| crystal | space group | system | experiment | theory | remark | result |
|---|---|---|---|---|---|---|
| zinc arsenate | P21/c | - | - | the study of doping limits (r2SCAN, against HSE06's band edges) | - | n-type doping limit below the conduction-band bottom 0.53 eV; p-type doping limit above the valence-band top 1.45 eV |
| La3Rh4Si4 | Immm | - | - | r²SCAN | - | density 7.25 g/cm³; energy above competing phases 11 meV/atom; cohesive energy 5.82 eV/atom; states at Fermi level 0.49 per eV per atom |
| Sc3MgRu2 | P4/mmm | - | - | r²SCAN | - | density 5.29 g/cm³; energy above competing phases -7 meV/atom; cohesive energy 4.89 eV/atom; states at Fermi level 0.60 per eV per atom |
| LaPd3Sb2 | C2/m | (11-3) surface | - | r²SCAN | - | work function 4.26 eV |
| lithium niobate-type magnesium titanate | - | - | - | r²SCAN | - | shear modulus 90 GPa; Young's modulus 230 GPa |
| β-NaFeO2-type zinc germanium nitride | - | - | - | r²SCAN | no self-trapped carrier was found | hole self-trapping energy 0.00 eV |
| Sc5VRu6 | Cmmm | - | - | r²SCAN | - | bulk modulus 167 GPa |
| Co5Al6 | Immm | - | - | r²SCAN | - | energy of formation -0.46 eV per atom |
| Rb2Cu2SnTe4 | Ibam | - | - | the study of doping limits (r2SCAN+rVV10, against HSE06's band edges) | - | p-type doping limit above the valence-band top 0.05 eV; n-type doping limit below the conduction-band bottom 0.36 eV; lower doping limit 0.05 eV |
| CuPt-ordered GaAlAs2 | - | - | - | DD-r2SCANH with spin-orbit coupling | - | excess of the least direct gap over the band gap by DD-r2SCANH 0.00 eV |
| Mn3Co4Ga | I4/mmm | - | - | r²SCAN | - | surface energy of the lowest termination of the easiest face 0.96 J/m²; work function of the lowest termination of the easiest face 3.79 eV |
| BaMnTeO6 | P312 | - | - | r²SCAN | - | bulk modulus 104 GPa |
| L12 Pt3Zn(211) surface | Pm-3m | - | - | r²SCAN | - | surface energy 1.80 J/m² |
| HoMoO4Br | C2/m | - | - | r2SCAN+rVV10 | 4f moments left out | net moment 0.00 μB per atom |
| ZrTi3N4 | Cmmm | - | - | r2SCAN+rVV10 | - | density 5.97 g/cm³; energy above competing phases 53 meV/atom; cohesive energy 6.96 eV/atom; states at Fermi level 0.41 per eV per atom |
| Ho3GeSi4 | P-62c | - | - | PBEsol | - | shear modulus 70 GPa; Young's modulus 169 GPa |
| Sr2TeS | R-3m | (10-14) surface | - | r2SCAN+rVV10 | - | ionization potential 4.40 eV |
| matlockite-type barium hydride chloride | - | - | density = 4.08 g/cm³ (PbClF type, 298 K) | r²SCAN | - | density 4.12 g/cm³; energy above competing phases -42 meV/atom; cohesive energy 3.74 eV/atom |
| WRu3 | P63/mmc | dilute limit of Cu doping | - | r²SCAN | - | heat of solution of Cu 0.33 eV; heat of solution of Cu at saturation 0.33 eV; change of volume by one atom of Cu -1.6 Å³; excess of the heat at saturation over that from the element 0.00 eV |
| Al2SnTe | I-42d | - | - | an optimally tuned hybrid with spin-orbit coupling | - | calculated band gap 1.53 eV |
| GdSb2 | Cmce | - | - | r2SCAN+rVV10 | - | net moment 0.00 μB per atom |
| Zr6C3O2 | C2/m | S interstitial defect (S_i) | - | r²SCAN | with the framework broken | binding energy of one added S atom 1.97 eV |
| Hf | Fm-3m | - | Hf (P63/mmc): volume = 22.38 Å³/atom (diffraction) | r²SCAN | - | volume 22.4 Å³ per atom |
| double perovskite Tb2NiMnO6 | - | - | - | HSE06 | - | bulk modulus in HSE06 196 GPa; shear modulus in HSE06 94 GPa; Young's modulus in HSE06 243 GPa |
| SrBiVO5(10-2) surface | P-1 | - | - | r2SCAN+rVV10 | - | ionization potential 6.62 eV |
| CsCl-type HfRu(100) surface | - | - | - | r²SCAN | - | work function 3.24 eV |
| Cu6Al5 | Cmm2 | - | - | r²SCAN | - | bulk modulus 132 GPa |
| Ga2Si2O7 | P21/c | - | - | r²SCAN | - | volume 10.9 Å³ per atom |
| TaGeSi(2-1-11) surface | P3212 | - | - | r²SCAN | - | surface energy 1.76 J/m² |
| Sr2Pt4SiAs2 | I-4m2 | - | - | r²SCAN | - | volume 20.2 Å³ per atom |
| Y3IrO(001) surface | Cmcm | - | - | r2SCAN+rVV10 | - | surface energy 1.22 J/m² |
| Bi24TaAs7S48 | P1 | - | - | r2SCAN+rVV10 | - | net moment 0.00 μB per atom |